Simulation summary

tetragonal LiAuF4 (space group I4/mcm); DFT-HSE06; volume 12.7 Å³ per atom [experiment: LiAuF4 (C2/c): volume = 12.22 Å³/atom (diffraction)]
Ti3MoWAl (space group I4/mmm); DFT-HSE06; bulk modulus 162 GPa